In the lab, Y2GeO5 (C2/c) shows b = 6.829 Å (300 K, powder XRD, on the paper's own axes). In the lab, Y2GeO5 (phase not stated) shows a density of 4.83 g/cm³. PBEsol gives Y2GeO5 (C2/c) a length of lattice vector a of 14.86 Å, a unit-cell parameter b of 6.799 Å, a cell parameter along the c axis of 10.39 Å, a theoretical density of 4.926 g/cm3, an average nearest-neighbor distance of 1.918 Å and a β (conventional cell) of 121.9 °.

PET-OMat-S (machine-learned potential) predicts that orthorhombic MgSiV₂O₈ (Amm2, orthorhombic) (remark: without LO-TO splitting) has a top zone-centre optical mode of 908 cm^-1.

B3LYP predicts that rhombohedral Be₃MgS₂Te₂ (R3m, rhombohedral) has a theoretical minimum direct band gap of 3.090 eV.

HSE06 predicts that tetragonal Mg₂GaVP₄ (I-4, tetragonal) has a theoretical bandgap energy of 0.76 eV.

PBE predicts that monoclinic MgCo₂Sn₂S₂ (C2/m, monoclinic) ((001)-plane biaxial strain: -4.5%) has a magnetic moment per atom of 0.00 μB per atom.

PBEsol gives rhombohedral Al₂B₃As₅ (R3m, rhombohedral) a ΔHf of 0.02 eV atom⁻¹.

PET-OMAD-S (machine-learned potential) gives MgZnO2 (P4/mmm) (+1% uniaxial strain along [100]) an average volume per atom of 9.6 Å3/atom.

PBE gives orthorhombic SnGe₂SiO₈ (Pmmm, orthorhombic) ((001)-plane biaxial strain: -1.5%) an average volume per atom of 9.8 Å3/atom.